RbCsSb₂O₅ (P1) was studied in DFT (PBEsol), where its enthalpy of formation equals -1.59 eV atom⁻¹.
AgSr₅ (P4/mmm) (-1% biaxial strain parallel to (100)) was studied in DFT (r2SCAN), where its c equals 16.52 Å, its mass density equals 3.303 g/cm3, its avg. NN distance r_NN equals 3.734 Å, its minimum distance from Sr to its nearest neighbors equals 3.418 Å, its longest Sr bond length in the first coordination shell equals 4.324 Å and its (100) out-of-plane strain equals 0.348 %.
Within DFT (PBEsol), layered lithium chromite (R3̄m) (remark: not the ground state) is found to have a magnetization M of 0.75 Bohr magnetons per atom.
Within TASK, 4H-carborundum (P6₃mc) (+4.5% [11̄00]/[112̄0] shear strain) is found to have a theoretical smallest direct gap of 3.933 eV. As measured, unstrained SiC (3C, F-43m) has a smallest direct gap of 6.0 eV (298 K).
Within SevenNet-l3i5 (machine-learned potential), Ti6CoAu (I4/mmm) (remark: doubtful: it relaxed to a cell whose proportions differ from the given one's by over 8%) is found to have a G_H of 23.97 GPa, a Hill-averaged Young's modulus of 67.54 GPa, an elastic modulus C11 of 181.7 GPa, an elastic modulus C12 of 90.07 GPa, an elastic modulus C13 of 111.9 GPa and an elastic modulus C33 of 131.6 GPa.
C₃H₅AuClN (P2₁/m) (pressure: 1 GPa) was studied in rVV10, where its frequency of the lowest Γ-point optical mode (negative values denote imaginary frequencies) equals 35.12 cm-1.
Within r2SCAN+D3(BJ), 1T-palladium diselenide is found to have an enthalpy of formation of -0.32 eV atom⁻¹.
trilead tetraoxide (Pbam) (-1% biaxial strain parallel to (001)) was studied in hybrid DFT (HSE06), where its a equals 7.071 Å, its unit cell dimension b equals 9.846 Å, its c equals 3.450 Å, its mass density equals 9.480 g/cm3, its avg. NN distance r_NN equals 2.203 Å and its minimum distance from Pb to its nearest neighbors equals 2.135 Å. In experiments on unstrained Pb3O4 (tetragonal, P42/mbc), the density is 8.92 g/cm³ (298 K).
Hf₃CaSr₂O₉ (Pm) was studied in r2SCAN+D3(BJ), where its CBM effective mass equals 0.71 m0.
Pt₂Mo₂NbGe₆ (Cm) was studied in optB88-vdW, where its near-Fermi-level density of states (DOS, window half-width ≈ 0.4 eV) equals 0.556 states/eV per atom.
Within SOGGA11, Sr2PdH4 (I4/mmm) is found to have an elastic modulus C13 of 16.11 GPa, an elastic modulus C33 of 60.69 GPa, an elastic modulus C44 of 18.31 GPa, a Hill-averaged Poisson ratio of 0.219, an aggregate compressional wave velocity V_P of 3.717 km/s and a transverse wave speed c_T in a polycrystalline solid of 2.229 km/s.
Within hybrid DFT (HSE06), PdNbSi (Pnma) (ε_[100] = +1%, uniaxial) is found to have a near-Fermi-level density of states (DOS, window half-width ≈ 0.4 eV) of 0.418 states/eV per atom, a strain energy per atom of 0.857 meV atom⁻¹ and a uniaxial normal stress (compression negative) of 1.867 GPa.
GaPt₆Ge (I4̄2m) was studied in TM, where its near-Fermi-level density of states (DOS, window half-width ≈ 0.2 eV) equals 0.556 states/eV per atom.
Cs2BiF6 (Fm-3m) was studied in SevenNet-0 (machine-learned potential), where its volume equals 24.8 A^3/atom.
CdHfO3 (R-3) was studied in hybrid DFT (HSE06), where its volume equals 13.1 A^3/atom.
stannite Cu2CdSnS4 (I-42m) (-0.5% uniaxial strain along [100]) was studied in DFT (PBEsol), where its strain energy per atom equals 0.079 meV atom⁻¹ and its uniaxial normal stress (compression negative) equals -0.201 GPa.
Within DFT (PBEsol), Ge₄SSeTe₂ (C2/m) is found to have an enthalpy of formation of -0.15 eV atom⁻¹.
BaSrCa2Bi2O (I4mm) was studied in MACE-MPA-0+D3(BJ) (machine-learned potential), where its B_0 equals 44 GPa.
Within DFT (r2SCAN), HgPbSe (P3m1) is found to have a volume of 31.1 A^3/atom.
Within DFT (PBEsol), Al₄CuAu₂ (C2/m) (pressure: 1 GPa) is found to have a volume of 16.6 A^3/atom.
C₉H₅N (P1̄) was studied in AK13, where its theoretical smallest direct gap equals 3.200 eV.
tin monocarbide (P6₃mc) (uniaxially strained by +1.6% along [112̄0], zero transverse strain) was studied in TPSS, where its CBM effective mass equals 0.06 m0.
Ir8Ni3 (C2/m) (+0.75% uniaxial strain along [001]) was studied in DFT (r2SCAN), where its longest Ni bond length in the first coordination shell equals 2.711 Å and its average lateral strain equals -0.249 %.
Sn5Ge6C (P3m1) was studied in DFT (PBEsol), where its volume equals 25.8 A^3/atom.
MoMgN₂ (P6̄m2) was studied in DFT (r2SCAN), where its volume equals 10.0 A^3/atom. When MoMgN2 (P63/mmc) is measured, the volume is 9.68 Å³/atom (298 K, diffraction).
thiourea (thiocarbamide) (Pnma) (ε_[001] = -1.2%, uniaxial) was studied in rVV10, where its theoretical energy band gap equals 3.13 eV.
Within DFT-LDA, NiUSb₂ (P4/nmm) (remark: not the ground state) is found to have a theoretical energy band gap of 0.00 eV.
Within hybrid DFT (HSE06), Y₃Ga₄N₇ (R3m) is found to have a theoretical energy band gap of 2.33 eV.
In₁₂Mn (Im3̄) (pressure: 1 GPa) was studied in DFT (r2SCAN), where its magnetization M equals 0.29 Bohr magnetons per atom.
BiBa₂Li₂Sb (Imma) (+1% biaxial strain parallel to (001)) was studied in GW (G0W0 from r2SCAN), where its theoretical energy band gap equals 0.86 eV.
AgCo₇ (P6̄m2) (ε_[112̄0] = -1.2%, uniaxial) was studied in DFT (PBEsol), where its volume equals 11.1 A^3/atom.
Within PET-MAD-S 1.6 (machine-learned potential), AuGaTe2 (I4/mcm) (remark: doubtful: it relaxed to a cell whose proportions differ from the given one's by over 8%) is found to have a volume of 25.4 A^3/atom.